At the hybrid DFT (HSE06) level, cubic NbIr3 [Pm-3m] shows a density of states within about 0.4 eV of the Fermi level of 0.254 states/eV per atom.

At the HISS level, orthorhombic CrSbSe3 [Pnma] shows a calculated widest gap near the Fermi level of 1.534 eV, a calculated gap between filled and empty levels of 1.534 eV and a largest spin moment on one atom of 3.195 μB. Measurements on it find a band gap of 0.7 eV (polycrystal, resistivity against temperature).

According to DFT (PBEsol), neutral Cu at an interstitial site (Cu_i) in orthorhombic Cd6SSe2Te3 [Pmm2] (24-atom cell, from the pure elements) has a defect formation energy of 1.69 eV.

According to HISS, a (100)-oriented film of La3PtTe2 (about 9 Å thick (on the ordered crystal's own axes), with S for the outermost Te) has a calculated band gap of 0.00 eV.

According to PET-OMat-S (machine-learned potential), Rh2Pd3 [R-3m] has an energy of formation of 0.02 eV per atom.

According to rVV10, a sheet of Ni5AlSe2 [I4/mmm] (3 layers) has a calculated band gap of 0.00 eV.

According to hybrid DFT (HSE06), Mn substituting for Fe (next to 4 Fe and 4 Si) in Fe3Si [Fm-3m] (4.17% Mn) has a largest spin moment on one atom of 3.848 μB.

According to optPBE-vdW, orthorhombic Ag2In(0 0 1) [Pnma] (13.2 Å film) (remark: doubtful: it includes the strain energy of another functional's geometry) has a surface energy of 0.73 J/m².

According to DFT (r2SCAN), the (100) surface of Sc2Ti2Ge2N [I4/mmm] (4.0 Å film) has a density of states within about 0.2 eV of the Fermi level of 0.844 states/eV per atom.

At the r2SCAN+SOC level, tetragonal WPt6Ag [P4/mmm] shows a density of states within about 0.4 eV of the Fermi level of 0.654 states/eV per atom.

At the hybrid DFT (HSE06) level, NiAs-type BaO(11-20) (11.2 Å film) shows a mean distance to the nearest neighbour of 2.566 Å, a distance between the film's outermost nuclei of 9.601 Å and a shortest distance between two atoms of 2.512 Å.

At the DFT (r2SCAN) level, the (001) surface of CsTiTe2 [C2/c] (5.9 Å film) shows a calculated band gap of 0.50 eV.

At the DFT (PBEsol) level, Cs2BiF6 [Fm-3m] shows a lowest optical phonon at the zone centre (negative if imaginary) of -27.81 cm⁻¹.

At the r2SCAN+rVV10 level, hexagonal AlN [P-6m2] shows a calculated band gap of 2.41 eV. As measured, AlN (phase not stated) has a band gap of 6.2 eV (extrapolated to 0 K, Varshni fit).

At the r2SCAN+rVV10 level, hexagonal La2Cu3Si(10-10) [P63/mmc] (4.8 Å film) shows a work function of 2.52 eV.

At the r2SCAN+rVV10 level, a 2D slab of monoclinic W2SnS5Te [Cm] (1 layer) (remark: doubtful) shows an electron affinity of 5.44 eV.